Task: estimate the r2SCAN result for SnGeSi4 (space group Cm) (under uniaxial strain of +2.4% in the [100] direction, other dimensions fixed).
Answer: mean nearest-neighbour distance 2.417 angstrom, shortest Si nearest-neighbour distance 2.352 angstrom and longest center-to-vertex distance in the Si coordination polyhedron 2.637 angstrom

Task: estimate the PBE result for ZnHgS2 (space group P-4m2) (+1.5% uniaxial strain along [100]).
Answer: atomic volume 24 Å³/atom

Task: estimate the PBEsol result for RhCu5Al2 (space group R-3m).
Answer: N(E) within ~0.2 eV of EF 0.304 states/eV per atom

Task: estimate the PET-OMat-S (machine-learned potential) result for AgCu2Sb (space group F-43m).
Answer: atomic volume 17 Å³/atom

Task: estimate the revTPSS result for Zn2Ge (space group Fm-3m).
Answer: atomic volume 17 Å³/atom

When HfO2 (P21/c) is measured, the volume is 11.53 Å³/atom (diffraction).
Q: What does PBE give for rutile HfO2 (space group P42/mnm)?
A: The atomic volume is 13 Å³/atom.

Task: estimate the rVV10 result for OsIrS4 (space group P2/m) (at 0.5 GPa).
Answer: longest center-to-vertex distance in the Os coordination polyhedron 2.404 angstrom and relative volume variation -0.829 %

In the lab, SbSI (Pnma) shows a smallest direct gap of 1.88 eV (paraelectric, along c, 298 K, E parallel to c, absorption edge).
Task: estimate the LDA result for paraelectric SbSI (space group Pnma).
Answer: computed minimum vertical band gap 1.542 eV